| crystal | space group | system | functional | computed band gap Eg [eV] | expt. |
|---|---|---|---|---|---|
| Sn4Fe | I4/mmm, #139 | - | optB86b-vdW | 0.00 | - |
| Bi2Mg4O | I4/mmm, #139 | - | DFT-PBEsol | 0.00 | - |
| YSi2 | P6/mmm, #191 | +3.6% strain along [1-100], no Poisson relaxation | HISS | 0.00 | unstrained YSi2 (phase not stated): band gap = 0 eV (metallic, no gap) |
| Zr2NaAsTe2 | R-3m, #166 | - | DFT-PBEsol | 0.00 | - |
| K6O2S | P-31m, #162 | at p = 3 GPa | PBEsol0 | 3.00 | - |
| CuSr2LiO4 | P4/mmm, #123 | fixed LiSr2AgO4 cell | HSE03+SOC | 1.55 | - |
| 3R-AlCuO2 | - | under biaxial strain of +3% in the (10-10) plane | HISS | 4.00 | - |
| Ru3Zn2Si | P2/m | - | DFT-r2SCAN | 0.00 | - |
| Li2H4O2BrI | Pmm2 | +1% uniaxial strain along [001], other dimensions held | DD-RSH-CAM | 6.43 | - |
| InAgAuSn | I-4m2, #119 | - | HISS | 0.00 | - |
| CuAu-type IrNb | - | - | PBEsol+SOC | 0.00 | IrNb (phase not stated): band gap = 0 eV (a metal, no gap) |
| NbAlBa2O6 | Fm-3m, #225 | - | HISS+SOC | 5.18 | - |
| ZnSc2Nb3 | P4/mmm, #123 | - | DFT (LDA) | 0.00 | - |
| PbAg2Br4 | C2/m, #12 | under biaxial strain of +0.75% in the (010) plane | DFT-PBEsol | 2.30 | - |
| Cu3SrS2O2 | Amm2, #38 | - | PBEsol+DMFT | 0.00 | - |
| WTiTa2C3 | R3m, #160 | - | optB88-vdW | 0.00 | - |
| ordered Mg0.25Hg0.25Zn0.5Te | I-42m, #121 | - | DFT-HSE06 | 1.79 | - |
| hexagonal ZnS | - | -0.8% [11-20] uniaxial strain | DD-RSH-CAM | 3.99 | unstrained ZnS (2H, P63mc): band gap = 3.91 eV (2 K, gap at Gamma) |
| Zn2La3 | Immm, #71 | - | DFT-r2SCAN | 0.00 | - |
| Hg2Be3Se3Te2 | Cm, #8 | - | DFT-HSE06 | 1.17 | - |
| ordered Cd0.6Hg0.4Se | R3m, #160 | under biaxial strain of -1% in the (10-10) plane | DFT-HSE06 | 0.66 | - |
| LaPdSi | I41md | +2.25% uniaxial strain along [110] | OFR2 | 0.00 | - |
| Mg2AsN3 | Cmc21 | - | DFT-HSE06 | 4.10 | - |
| KNaAsH | P3m1 | - | DSH | 2.11 | - |
| AlHfTaO6 | P42nm | - | DFT-HSE06 | 4.49 | - |
| GaAlSrB2O7 | R3, #146 | - | DFT-HSE06 | 6.09 | - |
| GaInZn4O7 | P6_3/mmc, #194 | under biaxial strain of -2.4% in the (0001) plane | DFT-HSE06 | 2.77 | GaInZn4O7 (amorphous): optical gap = 2.85 eV (298 K, nominal target composition, film Zn content differs, Tauc plot) |
| ZnO | P3m1, #156 | - | DFT-r2SCAN | 1.20 | ZnO (P63mc): band gap = 3.2 eV (300 K) |
| Al2PSb | Pmc21 | at 2 GPa | DFT-HSE06 | 1.45 | - |
| Nb3Sb | Pm-3n | +2.4% biaxial strain in the (110) plane | optB86b-vdW | 0.00 | unstrained Nb3Sb (Pm-3n): band gap = 0 eV (a metal, no gap) |
| Sn7S2Se2Te3 | C2/m, #12 | - | DFT-PBEsol | 0.00 | - |
| ordered BeMgS0.5Te1.5 | P-4m2, #115 | - | DD-RSH-CAM | 3.09 | - |